With HSE06, we obtain for KLiCuBr4 (potassium lithium copper bromide) in P-1 a calculated least direct gap of 2.09 eV.
With HSE06, we obtain for Rb2Cd2Se2S in C2/m a calculated least direct gap of 2.29 eV and a calculated band gap with spin-orbit coupling of 2.26 eV.
Calculations on Ba2HoTaO6 (barium holmium tantalum oxide) in I4/m with GW (G0W0@r2SCAN) (remark: 4f levels left out) yield a calculated least direct gap of 5.65 eV, a quasiparticle weight at valence top of 0.76, a quasiparticle weight at conduction bottom of 0.83, a calculated band gap with spin-orbit coupling of 5.50 eV and a calculated least direct gap with spin-orbit coupling of 5.54 eV.
Calculations on Cs3HI2 in P-3m1 with HSE06 yield a calculated least direct gap of 4.18 eV, a calculated band gap with spin-orbit coupling of 4.04 eV and a calculated least direct gap with spin-orbit coupling of 4.15 eV.
Calculations on BaLaCuO4 in I4mm with HSE06 yield a calculated least direct gap of 1.91 eV.
Calculations on Cs3LaF6 (cesium lanthanum fluoride) in C2/m with HSE06 yield a calculated least direct gap of 7.70 eV and a calculated band gap with spin-orbit coupling of 7.61 eV.
With HSE06, we obtain for pyrochroite Mn(OH)2 in P-3m1 a calculated least direct gap of 3.58 eV.
Calculations on ordered MgTe0.8S0.2 in I-4m2 with HSE06 yield a calculated least direct gap of 3.06 eV, a calculated band gap with spin-orbit coupling of 2.78 eV and a calculated least direct gap with spin-orbit coupling of 2.78 eV.
With r2SCAN, we obtain for LiZn2InS4 (lithium zinc indium sulfide) in I-42m a calculated least direct gap of 2.62 eV.
Calculations on Cu3I2Cl in Imm2 with HSE06 yield a calculated least direct gap of 2.47 eV, a calculated band gap with spin-orbit coupling of 2.34 eV and a calculated least direct gap with spin-orbit coupling of 2.34 eV.
Calculations on Rh2SeSCl2 in Cm with HSE06 yield a calculated least direct gap of 2.00 eV and a calculated band gap with spin-orbit coupling of 1.98 eV.
With HSE06, we obtain for BaNb2F12 in P1 a calculated least direct gap of 6.93 eV and a calculated band gap with spin-orbit coupling of 6.91 eV.
With HSE06, we obtain for AgCrSe2 (silver chromium selenide) in R3m a calculated least direct gap of 1.92 eV. In the lab, AgCrSe2 (R3m) shows a smallest direct gap of 0.84 eV (film, 100 nm, optical absorption edge).
Calculations on CaH2At2 in C2/m with HSE06 yield a calculated least direct gap of 4.58 eV, a calculated band gap with spin-orbit coupling of 3.38 eV and a calculated least direct gap with spin-orbit coupling of 3.58 eV.
Calculations on rutile GeO2 in P4_2/mnm with HSE06 yield a calculated least direct gap of 3.74 eV and a calculated band gap with spin-orbit coupling of 3.75 eV. In the lab, it shows a band gap of 4.68 eV (rutile) and a band gap of 4.68 eV (rutile, 10 K, optical absorption).
Calculations on Sr3CaU2N6 in C2/m with HSE06 yield a calculated least direct gap of 1.92 eV.